Calculated properties

Compound  Symmetry  System  Functional  Result  measured
Au2Ga2Sb  P63/mmc  -  r²SCAN  V/N 21 Å^3/atom  -
BaGa2B2O7  Cmcm  neutral O vacancy, O-rich  HSE  energy of formation 4.4 eV  -
Zn7Mg6  R-3m, rhombohedral  -  r²SCAN  net magnetic moment μ 0.0 μ_B/atom  -
RuMn3  Cmcm, orthorhombic  -  r²SCAN  shear modulus of elasticity 60 GPa; Young's modulus of elasticity 154 GPa  -
IST  Immm, orthorhombic  -  r2SCAN+rVV10  net magnetic moment μ 0.0 μ_B/atom  -
Ti3Hf2C4  C2/m, monoclinic  -  r²SCAN  bulk modulus B0 202 GPa  -
wurtz-stannite CdAg2GeS4  -  -  r2SCAN+rVV10  formation energy from the elements -0.4 eV per atom  -
defect chalcopyrite magnesium gallium selenide  -  -  HSE  calculated band gap Eg 2.9 eV  band gap = 2.96 eV (defect chalcopyrite-like, tetragonal, powder, 300 K, UV-Vis-NIR diffuse reflectance)
Mg3Mn4Si4  Immm  -  r²SCAN  bulk modulus B0 71 GPa  -
α-tin  -  without spin polarization  r2SCAN+rVV10  theoretical density 5.66 g/cm^3; cohesive energy (E_coh) 3.47 eV per atom; electronic density of states at the Fermi level N(EF) 0.013 per eV per atom  Sn (gray tin, Fd-3m): cohesive energy = 72.2 kcal/mol; Sn (gray, Fd-3m): density = 5.76 g/cm³
CoLa6O12  R-3, rhombohedral  -  r2SCAN+rVV10  net magnetic moment μ 0.2 μ_B/atom  -
Zn3CuRh2  Cmmm, orthorhombic  -  r2SCAN+rVV10  net magnetic moment μ 0.0 μ_B/atom  -
Au6CaGe2  P4/mmm, tetragonal  -  r²SCAN  theoretical density 13.14 g/cm^3; energy above the lowest-energy combination of other phases 44 meV atom⁻¹; cohesive energy (E_coh) 3.61 eV per atom; electronic density of states at the Fermi level N(EF) 0.30 per eV per atom  -
Lu4Al2O9  P21/c  interstitial C  r²SCAN  E_bind (single C interstitial) -5.07 eV; V(host + one C atom) − V(host) 8.4 Å3; C-induced change in net cell magnetic moment (one atom added) 2 Bohr magnetons  -
Zn2Cd2KP3  R-3m, rhombohedral  -  HSE  calculated lowest direct bandgap 1.08 eV; calculated SOC-corrected band gap 1.06 eV  -
Ti4BN2  C2/m, monoclinic  (3 1 -1) facet, slab: large  RPBE  H adsorption energy (RPBE) -0.895 eV  -
ScY3  P63/mmc, hexagonal  -  r²SCAN  bulk modulus B0 44 GPa  -
Zn2CaAs2  P-3m1, trigonal  (10-12) facet  r²SCAN  surface formation energy 0.7 J m⁻²  -
Ti3ZrN4  Cmmm, orthorhombic  (2 0 1) facet  RPBE  RPBE adsorption energy of CO -0.53 eV  -
InY3  P63/mmc, hexagonal  (10-10) facet  r²SCAN  workfunction 3.5 eV  -
Mo2Nb6Hf  C2/m, monoclinic  (4 0 -3) facet  r²SCAN  workfunction 4.6 eV  -
NiCo2Ge2  Pmma, orthorhombic  -  GGA-PBEsol  shear modulus of elasticity 94 GPa; Young's modulus of elasticity 245 GPa  -
Ni7CdC32O32  R3, rhombohedral  -  r2SCAN+rVV10  calculated band gap Eg 2.0 eV  -
BaSiP2O8  C2/m, monoclinic  -  the study of doping limits (r2SCAN, against HSE06's band edges)  n-type doping limit below the conduction band minimum 2.66 eV; p-type pinning energy relative to the VBM 0.76 eV  -